Simulation summary

Calculations on HfMoS4 (Pm) with PBE+D3(BJ) yield an atomic volume of 19 A^3/atom.
Calculations on tetragonal NiCdZn2 intermetallic (P4/mmm) with PET-OMat-S (machine-learned potential) yield an atomic volume of 15 A^3/atom.
With PET-MAD-S 1.6 (machine-learned potential), we obtain for trigonal Al5In2BN8 (P3m1) an atomic volume of 11 A^3/atom.
Calculations on orthorhombic InS (indium sulfide) (Pnnm) with DFT (PBE) yield an atomic volume of 26 A^3/atom. In experiments on it, the volume is 23.29 Å³/atom (diffraction).
Calculations on orthorhombic KLiTa2S6 (potassium lithium tantalum sulfide) (Cmmm) with DFT (PBEsol) yield an atomic volume of 21 A^3/atom.
With PET-MAD-S 1.6+D3(BJ) (machine-learned potential), we obtain for trigonal GaIn3Te2S2 (P3m1) (-0.75% (0001) biaxial strain) an atomic volume of 29 A^3/atom.
Calculations on monoclinic ScInN2 (scandium indium nitride) (C2/m) (-2% (001) biaxial strain) with PET-MAD-S 1.6 (machine-learned potential) yield an atomic volume of 12 A^3/atom.
With DFT (PBEsol), we obtain for orthorhombic LuBi2 intermetallic (Cmce) an atomic volume of 28 A^3/atom.
Calculations on tetragonal Ta2O5 (tantalum oxide) (I4/mmm) with DFT-LDA yield an atomic volume of 19 A^3/atom. In experiments on Ta2O5 (Pmmm), the volume is 12.73 Å³/atom (diffraction).
Calculations on cubic perovskite SrNbO3 (Pm-3m) (-1.5% biaxial strain in the (110) plane) with DFT (PBEsol) yield an atomic volume of 13 A^3/atom. In experiments on unstrained SrNbO3 (Pnma), the volume is 13.07 Å³/atom (diffraction).
Calculations on trigonal TiSiO4 (P321) with rigid-ion Morse (force field) yield an atomic volume of 19 A^3/atom.
Calculations on orthorhombic BaMnAs (barium manganese arsenide) (P212121) with DFT (PBE) yield an atomic volume of 26 A^3/atom.